According to r2SCAN meta-GGA, Ge3Si4C3 (Cm) (at 8 gigapascals) (remark: doubtful: the cell's symmetry or starting geometry may have kept it from a lower structure) has an a of 18.76 Å, a unit-cell edge length b of 3.134 Å, a unit-cell parameter c of 4.662 Å, a ρ of 4.578 g cm⁻³, a nearest-neighbor distance averaged over all atoms of 1.983 Å and a shortest bond length from Ge to its first coordination sphere of 1.952 Å.

According to DFT (PBEsol), Pb4Cd2Se5Te (P-3m1) has a G_Hill of 26.44 GPa, a polycrystalline Young's modulus (Hill) of 68.68 GPa, an elastic stiffness coefficient c11 of 89.35 GPa, an elastic stiffness coefficient c12 of 37.70 GPa and an elastic stiffness coefficient c13 of 44.08 GPa.

At the AM05 level, cubic manganic oxide shows a calculated VBM–CBM gap of 0.00 eV. When Mn2O3 (Ia-3) is measured, the band gap is 1.4 eV (film, optical absorptance).

According to SOGGA, Mo4Mn5CrFe2 (C2/m) has a density of states within about 0.4 eV of the Fermi energy of 1.234 states/eV per atom.

According to r2SCAN meta-GGA, stannite Cu2HgGeS4 (under biaxial strain of -1% in the (110) plane) has a ΔE vs. the undeformed cell of 1.693 meV atom⁻¹ and an average in-plane stress (σxx + σyy)/2 (tensile > 0) of -1.375 GPa.

At the DFT (PBEsol) level, OsGaO4 (P21/c) (under biaxial strain of +0.5% in the (100) plane) shows a calculated VBM–CBM gap of 0.00 eV.

At the r2SCAN meta-GGA level, AgAuGa2Se4 (I-4) (+2.25% strain applied along the [100] axis) (remark: doubtful: this method may have relaxed the cell to another structure than the given one) shows a volume per atom of 24.8 Å³ per atom.

According to r2SCAN+D3(BJ), cyclododecasulfur (elemental sulfur) (under biaxial strain of -3% in the (001) plane) has a volume per atom of 24.5 Å³ per atom. Measurements on unstrained S (Pnnm) find a volume of 26.05 Å³/atom (diffraction).

At the MACE-MPA-0 (machine-learned potential) level, CuAg2In2 (P-3m1) shows a G_Hill of 12.26 GPa, a polycrystalline Young's modulus (Hill) of 34.51 GPa, an elastic stiffness coefficient c11 of 83.73 GPa, an elastic stiffness coefficient c12 of 57.09 GPa, an elastic stiffness coefficient c13 of 42.17 GPa and an elastic stiffness coefficient c33 of 112.2 GPa.

At the vdW-DF3-opt1 level, Zr2CoRuSi2 (C2/m) shows a density of states within about 0.2 eV of the Fermi energy of 0.574 states/eV per atom.

At the r2SCAN meta-GGA level, K6ZnCdH10 (I-42m) (under biaxial strain of -2% in the (001) plane) shows a volume per atom of 17.5 Å³ per atom.

According to DFT-LDA, YZrSbO6 (P-31c) (remark: doubtful: it includes the strain energy of another functional's geometry) has a total energy with respect to the P312-ordered phase of -2.409 meV atom⁻¹.